Computed values

4H-ZnS (P63mc), input structure: variant 1 in space group P63mc by HSE06@PBE -> calculated band gap 3.20 eV [experiment: band gap 3.85 eV (4H)]
trigonal LuCuNBr (P3m1), in the unit cell of LuCuNI by PET-OMat-S (machine-learned potential) -> softest optical mode frequency at q = 0 (negative if unstable) -61.02 cm⁻¹
SiO2 (P6222), +2% biaxial strain in the (11-20) plane by PBE -> E(ε) − E(0) 6.950 meV per atom, average in-plane stress (tensile positive) 4.047 GPa
tetragonal HfZrN2 (P4/mmm), at p = 9 GPa by PBEsol -> unit cell dimension a 3.167 angstrom, c-axis length 4.475 angstrom, calculated density 11.02 g/cm^3, mean nearest-neighbour distance 2.237 angstrom, minimum first-shell distance around Zr 2.237 angstrom, first-shell Zr bond distance (max.) 2.239 angstrom
hexagonal NbN (P63/mmc), in the unit cell of HfN by PBEsol (remark: doubtful) -> avg. Fermi velocity vF 4.919 10⁵ m/s
tetragonal LiAsCr4O8 (I-4m2), +1% equibiaxial strain in (001) by PBEsol -> highest spin magnetic moment among all atomic sites 2.245 Bohr magnetons, E(ε) − E(0) 1.108 meV per atom, average in-plane stress (tensile positive) 1.691 GPa
tetragonal SrCaW2S6 (P4/mmm) by PBE (remark: doubtful: it includes the strain energy of another functional's geometry) -> heat of formation -0.93 eV per atom
rock-salt SnS (Fm-3m) by PBEsol -> calculated density 5.306 g/cm^3, mean nearest-neighbour distance 2.868 angstrom, unit cell dimension a 5.736 angstrom, mean bond length between the S site and its 6 nearest neighbours 2.868 angstrom [experiment: a = 5.8 Å (diffraction); SnS (orthorhombic, Pnma): density 5.22 g/cm³ (298 K)]
tetragonal Ti4CN3 (P4/mmm), +1% uniaxial deformation along [001] by PBE -> mean density of states in a window of roughly ±0.2 eV centred on EF 0.402 states/eV per atom, E(ε) − E(0) 1.448 meV per atom, longitudinal stress in uniaxial tension (+) or compression (−) 4.773 GPa
monoclinic Sc2In3BN6 (Cm) by WC (remark: doubtful: it includes the strain energy of another functional's geometry) -> heat of formation -0.75 eV per atom
tetragonal LaMnSi (P4/nmm), ↑↓↑↓ spin stacking of (100) planes by LDA -> mean density of states in a window of roughly ±0.4 eV centred on EF 1.211 states/eV per atom, highest spin magnetic moment among all atomic sites 2.032 Bohr magnetons [experiment: LaMnSi (P4/nmm): ordered moment 3.27 μB (powder, for Mn, 1.4 K, neutron diffraction)]
InGaO3 (R32), +1% biaxial strain in the (0001) plane by LDA -> volume 11.1 A^3/atom [experiment: unstrained InGaO3 (P63/mmc): volume 11.42 Å³/atom (diffraction)]
trigonal Mo2Se3Te (P3m1), -2% equibiaxial strain in (0001) by PBE+D3(BJ) -> unit cell dimension a 3.264 angstrom, c-axis length 13.07 angstrom, calculated density 7.657 g/cm^3, mean nearest-neighbour distance 2.550 angstrom, minimum first-shell distance around Te 2.697 angstrom, first-shell Te bond distance (max.) 2.697 angstrom
tetragonal InBSb2 (P-4m2), +2% equibiaxial strain in (001) by PET-OMAD-S (machine-learned potential) (remark: without LO-TO splitting) -> maximum zone-center phonon frequency (no LO-TO splitting) 477 cm⁻¹
Cd5PbS6 (Cm) by PBE -> heat of formation -0.57 eV per atom
tetragonal CdCu3S4 (P4mm) by PBE (remark: doubtful: it includes the strain energy of another functional's geometry) -> heat of formation -0.07 eV per atom
cubic BaTiO3 (Pm-3m) by PET-MAD-S 1.6 (machine-learned potential) -> volume 12.7 A^3/atom [experiment: volume 12.86 Å³/atom (diffraction)]
tetragonal K2MnF4 (I4/mmm), +1.5% uniaxial deformation along [110] by PBEsol -> volume 16.4 A^3/atom
breithauptite (NiSb) (P63/mmc), +1% uniaxial deformation along [0001] by LAK -> volume 18.2 A^3/atom [experiment: unstrained NiSb (P63/mmc): volume 17.28 Å³/atom (diffraction)]
monoclinic GeSiO4 (P21/c), +1% [100] uniaxial strain, lateral dimensions fixed by HSE06@PBE -> calculated min. direct gap 4.571 eV
orthorhombic Ca2TiSnO6 (Pmm2) by PBE -> heat of formation -2.58 eV per atom
rhombohedral PtAl (R-3m) by PET-OMat-S (machine-learned potential) -> heat of formation -0.77 eV per atom [experiment: PtAl (P213): formation enthalpy -199.9 kJ/mol (quoted from the de Boer and Pretorius compilations)]
orthorhombic CdSbSnBr (Pmmn) by SevenNet-l3i5 (machine-learned potential) (remark: without LO-TO splitting) -> maximum zone-center phonon frequency (no LO-TO splitting) 130 cm⁻¹
orthorhombic Si2GeO6 (C222), (001)-plane biaxial strain: +1.6%, cell clamped out of plane by PBEsol -> mean nearest-neighbour distance 1.642 angstrom, minimum first-shell distance around Ge 1.742 angstrom, first-shell Ge bond distance (max.) 1.742 angstrom